* hexagonal lithium peroxide (#194), substitutional Cr impurity at the Li site (CrLi) (site 1 of 2), 1 out of 36: HSE06 (remark: doubtful) theoretical widest gap near the Fermi level 1.385 eV; vs measured: undoped LiO (P63/mmc): optical gap 3.0 eV (powder, 295 K, UV/Vis diffuse reflectance)
* CdHg2S3 (I-4m2), neutral S vacancy (next to 4 Hg), 30-atom cell: LDA theoretical widest gap near the Fermi level 0.669 eV, theoretical gap between filled and empty levels 0.669 eV
* ZnWO4 (P2/c), Ge substituting for W, 1 in 4: PBEsol theoretical widest gap near the Fermi level 2.595 eV, theoretical gap between filled and empty levels 0.000 eV
* monoclinic MgGeNb2O8 (#8), neutral interstitial Mg (Mg_i), 36-atom supercell: B1WC theoretical widest gap near the Fermi level 3.436 eV, theoretical gap between filled and empty levels 1.237 eV, net spin moment of the cell 0.000 μB, largest spin moment on one atom 0.671 μB
* monoclinic Mg2SnZnO4 (#6): r2SCAN theoretical widest gap near the Fermi level 1.660 eV, theoretical gap between filled and empty levels 1.660 eV
* monoclinic Ba4As2ClI (#10), substitutional S impurity at the Cl site (SCl), 1 out of 4: HSE12s theoretical widest gap near the Fermi level 1.039 eV, theoretical gap between filled and empty levels 0.528 eV, net spin moment of the cell 1 μB, largest spin moment on one atom 0.509 μB
* tetragonal LiSrP (#129): LDA theoretical widest gap near the Fermi level 0.738 eV, theoretical gap between filled and empty levels 0.738 eV
* tetragonal AgCd2GaSe4 (#121), substitutional Al impurity at the Ga site (AlGa), 1 out of 5: LDA theoretical widest gap near the Fermi level 0.220 eV, theoretical gap between filled and empty levels 0.220 eV; vs measured: undoped AgCd2GaSe4 (phase not stated): band gap 1.74 eV (77 K, approximate value)
* orthorhombic GeS2 (germanium disulfide) (#43), substitutional Pt impurity at the Ge site (PtGe) (site 2 of 2), 1 out of 12: HSEsol theoretical widest gap near the Fermi level 1.251 eV, theoretical gap between filled and empty levels 1.251 eV; vs measured: undoped GeS2 (amorphous): optical gap 3.15 eV
* monoclinic KVS2O8 (#12), neutral H interstitial defect (H_i), 36-atom supercell: HSE06 theoretical widest gap near the Fermi level 1.285 eV, theoretical gap between filled and empty levels 0.179 eV, net spin moment of the cell 7 μB, largest spin moment on one atom 2.104 μB
* rhombohedral HfTiSnS6 (#146), substitutional Sc impurity at the Hf site (ScHf), 1 out of 4: HSE06+D3(BJ) theoretical widest gap near the Fermi level 0.770 eV, theoretical gap between filled and empty levels 0.000 eV
* orthorhombic Ga2AsSb (#31): r2SCAN50 theoretical widest gap near the Fermi level 3.055 eV, theoretical gap between filled and empty levels 3.055 eV; vs measured: GaAs0.5Sb0.5 (alloy, F-43m): band gap 0.81 eV
* scheelite-type zirconium germanate, substitutional Si impurity at the O site (SiO), 12.5% Si doping: HISS+SOC theoretical widest gap near the Fermi level 3.631 eV, theoretical gap between filled and empty levels 3.631 eV
* orthorhombic RbGaH2 (#62), substitutional Ba impurity at the Rb site (BaRb), 1 out of 16: HSE06 (remark: doubtful: the k-mesh, or the interpolation on it, may be too coarse) theoretical widest gap near the Fermi level 1.913 eV
* TiIrZnGa (F-43m): DD-r2SCANH theoretical widest gap near the Fermi level 0.563 eV, theoretical gap between filled and empty levels 0.563 eV
* monoclinic MgGa2SnN4 (#6): r2SCAN theoretical widest gap near the Fermi level 1.351 eV, theoretical gap between filled and empty levels 1.351 eV
* monoclinic Li2BrI (#8), substitutional Cl impurity at the Br site (ClBr) (site 1 of 2), 1 out of 12: HSE06 theoretical widest gap near the Fermi level 5.262 eV, theoretical gap between filled and empty levels 5.262 eV
* Na2CaGeBr6 (R3): HSE06 theoretical widest gap near the Fermi level 4.395 eV, theoretical gap between filled and empty levels 4.395 eV
* triclinic MgCdZn4Te6 (#1), neutral Zn vacancy (VZn) (site 4 of 4), 36-atom supercell: LDA theoretical widest gap near the Fermi level 1.169 eV, theoretical gap between filled and empty levels 0.000 eV
* rhombohedral Al8PAs3Sb4 (#160), substitutional Te impurity at the Sb site (TeSb) (site 3 of 4), 25% Te doping: WC theoretical widest gap near the Fermi level 0.459 eV, theoretical gap between filled and empty levels 0.000 eV
* orthorhombic Rb2CoNi2S4 (#69): HISS theoretical widest gap near the Fermi level 2.823 eV, theoretical gap between filled and empty levels 2.823 eV, largest spin moment on one atom 1.055 μB
* orthorhombic In2GaAs2Sb (#25), substitutional P impurity at the As site (PAs) (site 3 of 4), 1 out of 8: HISS theoretical widest gap near the Fermi level 0.636 eV, theoretical gap between filled and empty levels 0.636 eV
* rhombohedral BaZrO3 (barium zirconate) (#167), substitutional Ta impurity at the Zr site (TaZr), 1 out of 6: r2SCAN theoretical widest gap near the Fermi level 3.546 eV, theoretical gap between filled and empty levels 0.000 eV; vs measured: undoped BaZrO3 (Pm-3m): band gap 4.93 eV (powder, diffuse reflectance)
* cubic Mg2SiO4 (magnesium orthosilicate) (#227): OFR2 theoretical widest gap near the Fermi level 5.198 eV, theoretical gap between filled and empty levels 5.198 eV; vs measured: Mg2SiO4 (forsterite, Pnma): band gap 8.7 eV (300 K, normal-incidence specular reflectance)